HISS predicts that Al6 O12 W1 in #148 has a calculated band gap of 5.59 eV.
M08-SO gives Hg1 Te2 Zn1 in #156 ((11$\bar{2}$0) plane strained biaxially by -3%) a calculated band gap of 2.27 eV.
DFT-r2SCAN gives Co2 Eu1 P2 in #139 (remark: doubtful: it relaxed to a cell whose proportions differ from the given one's by over 8%) a calculated band gap of 0.00 eV. In experiments on it, the band gap is 0 eV (a metal, no gap).
DFT-HSE06 gives Pt1 Rh1 Y1 in #74 a calculated band gap of 0.00 eV.
TPSS gives As2 Mg1 O6 in #162 (ε_[11$\bar{2}$0] = -0.8%, uniaxial) a calculated band gap of 3.10 eV.
DFT (LDA) gives L12 Au$_3$Ni a calculated band gap of 0.00 eV.
PBEsol0+SOC predicts that In3GaAlN5 in R3m has a calculated band gap of 1.87 eV.
DFT-HSE06 predicts that Ca1 Cu2 S4 Si1 in #121 (ε_[100] = +1.6%, uniaxial) has a calculated band gap of 3.09 eV.
DFT-PBEsol gives vacancy-ordered double perovskite Rb$_2$TiCl$_6$ in #225 a calculated band gap of 2.11 eV.
PBE0-1/3 gives Ag1 Cl5 Li4 in #160 a calculated band gap of 5.69 eV.
vdW-DF-C09 predicts that 8H-ZnS in P63mc (+1.6% biaxial strain in the (11-20) plane) has a calculated band gap of 2.05 eV. Experimentally, unstrained ZnS (8H, P63mc) has a band gap of 3.83 eV.
DFT-PBEsol gives Al3 Ru1 in #136 (remark: doubtful: the gap is so narrow that the bands may be crossed or inverted) a calculated band gap of 0.05 eV.
DFT-HSE06 gives Ge1 Nb1 W1 in #189 a calculated band gap of 0.00 eV.
DFT-r2SCAN predicts that Li4 N6 Pb1 Sn1 Sr3 in #8 (lattice fixed to that of Li$_4$Sr$_3$SnGeN$_6$) has a calculated band gap of 1.64 eV.
HSEsol predicts that Hg8 S6 Se1 Te1 in #160 has a calculated band gap of 0.00 eV.
DFT-HSE06 predicts that Pd2 S1 Se1 Te2 in #6 has a calculated band gap of 0.00 eV.
HISS predicts that BaO in P63/mmc has a calculated band gap of 4.08 eV. As measured, BaO (Fm-3m) has a band gap of 4.2 eV (single crystal).
ωB97X gives Al2 B1 P3 in #44 a calculated band gap of 6.26 eV.
HISS+SOC gives chalcopyrite CuBSe$_2$ ((100) plane strained biaxially by -1.5%) a calculated band gap of 2.59 eV.
DFT-r2SCAN gives CuInSO in C2/m a calculated band gap of 0.89 eV.
DFT-PBEsol predicts that Ba2 Bi1 Cd6 Sb1 in #38 has a calculated band gap of 0.00 eV.
HISS gives HfPt2Ga in P63/mmc (+0.75% biaxial strain in the (11-20) plane) a calculated band gap of 0.00 eV.
DFT-HSE06 gives Ag1 Au1 Sn2 in #123 (lattice fixed to that of AgInSn$_2$) a calculated band gap of 0.00 eV.
AM05 gives Al2 Ga2 P1 Sb3 in #25 (lattice fixed to that of Ga$_2$Al$_2$PAs$_3$) (remark: doubtful: the gap is so narrow that the bands may be crossed or inverted) a calculated band gap of 0.12 eV.